Simulation summary

Task: estimate the r2SCAN+rVV10 result for AlNbI8 (Cmcm).
Answer: E_f -0.61 eV/atom

Task: estimate the HSE06 result for Li4AgGaAs2Se (Cccm, no. 66).
Answer: E_f -0.76 eV/atom

Task: estimate the r2SCAN+rVV10 result for Ba6Ti4O13(O2) (P4/nmm).
Answer: E_f -3.27 eV/atom

Task: estimate the r2SCAN result for SrCa2Al6C6 (P-31m).
Answer: E_f -0.30 eV/atom

Q: What does r2SCAN give for K2CdSiO4 (I-4)?
A: The E_f is -2.21 eV/atom.

Q: What does r2SCAN give for ThCu4Zn (P63mc, no. 186)?
A: The E_f is -0.16 eV/atom.

Q: What does r2SCAN give for TaPt7 (P4/mmm)?
A: The E_f is -0.43 eV/atom.

Task: estimate the r2SCAN+rVV10 result for CsGa3Te4 (Cmmm, no. 65).
Answer: E_f -0.60 eV/atom

Q: What does r2SCAN give for ErCo3B2 (P6/mmm, no. 191)?
A: The E_f is -0.45 eV/atom.

Q: What does r2SCAN give for Ti5Ge3 (P63/mcm, no. 193)?
A: The E_f is -0.75 eV/atom.
Measurements on it find a formation enthalpy of -558 kJ/mol (give or take 0.052, by the third law with an estimated entropy, at 298 K, by Knudsen effusion mass spectrometry).

Q: What does vdW-DF3-opt2 give for CuNb8Si2S16F6 (P3m1, no. 156)?
A: The E_f is -1.56 eV/atom.

Task: estimate the r2SCAN+rVV10 result for Tl2Ca(CN2)2 (P-3m1, no. 164).
Answer: E_f -0.42 eV/atom

Task: estimate the r2SCAN result for YPt2B2C (I4/mmm, no. 139).
Answer: E_f -0.70 eV/atom

Task: estimate the r2SCAN+rVV10 result for CsSc3S5 (C2/m, no. 12).
Answer: E_f -2.17 eV/atom

Task: estimate the r2SCAN result for Ni2GaO4 (Fd-3m, no. 227).
Answer: E_f -1.48 eV/atom

Q: What does r2SCAN+rVV10 give for MgHg2Se2S (Cmc21, no. 36)?
A: The E_f is -0.65 eV/atom.

Q: What does HSE06 give for CuGaW2O8 (C2/c, no. 15)?
A: The E_f is -1.84 eV/atom.

Q: What does HSE06 give for BiSc3S6 (Ia-3)?
A: The E_f is -1.64 eV/atom.

Task: estimate the r2SCAN result for Y4O (P-3m1, no. 164).
Answer: E_f -1.23 eV/atom

Q: What does r2SCAN give for Co7Ge (Pmm2, no. 25)?
A: The E_f is 0.03 eV/atom.

Task: estimate the r2SCAN result for MgPdAu6 (I4/mmm, no. 139).
Answer: E_f -0.26 eV/atom

Task: estimate the r2SCAN result for KScHf3CN4 (R3m, no. 160).
Answer: E_f -1.57 eV/atom

Q: What does r2SCAN+rVV10 give for Y2Se3 (Pnma, no. 62)?
A: The E_f is -2.19 eV/atom.

Task: estimate the r2SCAN+rVV10 result for LaYSe3 (Pnma, no. 62).
Answer: E_f -2.28 eV/atom